DFT results

KPH [No. 1], uniaxial ε_[100] = +3%, ε<sub>⊥</sub> = 0 | GW (G0W0@r2SCAN) | calculated direct gap E<sub>g</sub>,dir: 3.852 eV
C<sub>5</sub>H<sub>5</sub>ClISb [No. 11] | HSE06+D3(BJ) | calculated direct gap E<sub>g</sub>,dir: 1.997 eV
C<sub>6</sub>H<sub>10</sub>F<sub>6</sub>N<sub>2</sub>Si [No. 13], 4 GPa | DD-r2SCANH | calculated direct gap E<sub>g</sub>,dir: 7.182 eV
PbZnTe<sub>2</sub> [No. 160], -1% biaxial strain parallel to (0001) | HSE06+D3 | calculated direct gap E<sub>g</sub>,dir: 1.311 eV | E(ε) − E(0): 1.566 meV/atom | average in-plane stress (σ<sub>xx</sub> + σ<sub>yy</sub>)/2 (tensile > 0): -0.691 GPa
SnBi<sub>2</sub>PbO<sub>6</sub> [No. 146] | DFT (PBEsol) | calculated direct gap E<sub>g</sub>,dir: 2.007 eV
Ag<sub>3</sub>NO<sub>3</sub>Se [No. 161], +1% uniaxial deformation along [1-100] | M06-SX | calculated direct gap E<sub>g</sub>,dir: 2.350 eV
Ba<sub>2</sub>AsH [No. 129] | vdW-DF3-opt2 | calculated direct gap E<sub>g</sub>,dir: 0.631 eV
Sb4Se2S3 [C2/c] | HSEsol | calculated direct gap E<sub>g</sub>,dir: 0.967 eV | median energy of optical transitions: 3.849 eV
C<sub>2</sub>H<sub>4</sub>Sb<sub>4</sub> [No. 9], 1.5 GPa | HSE06+D3(BJ) | calculated direct gap E<sub>g</sub>,dir: 0.882 eV
Nb<sub>2</sub>Rh<sub>2</sub>TlSb [No. 122] | LDA (VWN) | calculated direct gap E<sub>g</sub>,dir: 0.330 eV
TiPt<sub>2</sub>Se<sub>3</sub>Te<sub>3</sub> [No. 157] | HSE06+D3(BJ) | calculated direct gap E<sub>g</sub>,dir: 0.464 eV
CaK<sub>2</sub>I<sub>4</sub> [No. 12] | HSEsol | calculated direct gap E<sub>g</sub>,dir: 4.620 eV | hole effective mass (harmonic mean over directions): 0.886 mₑ
Sr<sub>8</sub>Te<sub>3</sub>SeH<sub>8</sub> [No. 12] | HSE06 hybrid DFT | calculated direct gap E<sub>g</sub>,dir: 2.486 eV
Al2Se3S2 [Cm], +1% uniaxial strain along [010] | HSE06 hybrid DFT | calculated direct gap E<sub>g</sub>,dir: 2.997 eV | E(ε) − E(0): 0.661 meV/atom | uniaxial stress σ (positive in tension): 0.911 GPa
BaSrAl<sub>4</sub>Se<sub>4</sub>Te<sub>4</sub> [No. 21] | evGW0@r2SCAN | calculated direct gap E<sub>g</sub>,dir: 4.005 eV | median energy of optical transitions: 6.787 eV
orthorhombic BaSi<sub>2</sub>, +1.2% biaxial strain parallel to (100) | evGW@r2SCAN | calculated direct gap E<sub>g</sub>,dir: 1.634 eV; vs experimental value: BaSi2 (Pnma): smallest direct gap = 1.39 eV (film, 500 nm, 295 K, direct absorption edge from photocurrent spectrum)
AgInCdSiSe<sub>4</sub> [No. 82] | HSE06 hybrid DFT | calculated direct gap E<sub>g</sub>,dir: 1.721 eV | hole effective mass (harmonic mean over directions): 0.705 mₑ
Mg<sub>4</sub>ZnS<sub>5</sub> [No. 160], -1.5% uniaxial deformation along [11-20] | r2SCAN meta-GGA | calculated direct gap E<sub>g</sub>,dir: 3.277 eV
Ba<sub>2</sub>Hf<sub>2</sub>ZrO<sub>8</sub> [No. 12] | GW (G0W0@r2SCAN) | calculated direct gap E<sub>g</sub>,dir: 6.031 eV
IrBiSe [No. 198], -0.8% uniaxial deformation along [111] | MS1 | calculated direct gap E<sub>g</sub>,dir: 1.138 eV
Sr4PBiS [I4mm], at 1 GPa | HSE06 hybrid DFT | calculated direct gap E<sub>g</sub>,dir: 1.128 eV | hole effective mass (harmonic mean over directions): 0.488 mₑ
Be<sub>4</sub>Zn<sub>2</sub>Se<sub>5</sub>Te [No. 156], -0.5% biaxial strain parallel to (0001) | GW (G0W0@HSE06) | calculated direct gap E<sub>g</sub>,dir: 3.456 eV
Mo<sub>3</sub>SSe<sub>5</sub> [No. 8], -0.75% biaxial strain parallel to (001) | DFT-LDA | calculated direct gap E<sub>g</sub>,dir: 1.388 eV
SnS<sub>2</sub> [No. 187] | GW (G0W0@r2SCAN) | calculated direct gap E<sub>g</sub>,dir: 1.417 eV | median energy of optical transitions: 6.145 eV; vs experimental value: SnS2 (CdI2 type (C6), P-3m1): smallest direct gap = 2.88 eV (direct transition, optical absorption)
chalcopyrite-type CuPN<sub>2</sub> | HSE06 hybrid DFT | calculated direct gap E<sub>g</sub>,dir: 3.759 eV | median energy of optical transitions: 10.14 eV
KBe<sub>2</sub>F<sub>5</sub> [No. 5], +0.5% uniaxial deformation along [001] | r2SCAN meta-GGA | calculated direct gap E<sub>g</sub>,dir: 8.381 eV
C6H8B2Se4 [P-1] | DFT-LDA | calculated direct gap E<sub>g</sub>,dir: 2.182 eV
LiHg<sub>2</sub>AlSe<sub>4</sub> [No. 82] | r2SCAN meta-GGA | calculated direct gap E<sub>g</sub>,dir: 1.359 eV
YGaF6 [Fm-3m] | AK13 | calculated direct gap E<sub>g</sub>,dir: 8.598 eV
Te2BiAsCl2 [Cm] | DD-PBE0+SOC (remark: doubtful: the k-points may have missed a band edge, or a crossing of bands) | calculated direct gap E<sub>g</sub>,dir: 0.987 eV
AgHF<sub>2</sub> [No. 194] | HSE06 hybrid DFT | calculated direct gap E<sub>g</sub>,dir: 3.727 eV | hole effective mass (harmonic mean over directions): 5.152 mₑ
CaLi4As2 [R-3m] | DD-RSH-CAM | calculated direct gap E<sub>g</sub>,dir: 2.610 eV